Calculated properties

KSrAu2Si2 (P-6m2, No. 187)
functional: DFT (r2SCAN)
shear modulus: 20 GPa
Young's modulus: 53 GPa

NaAsSe2 (Cc)
functional: DFT (r2SCAN)
volume: 26.8 Å³/atom
experiment: NaAsSe2 (Pc): volume 25.47 Å³/atom (100 K, diffraction)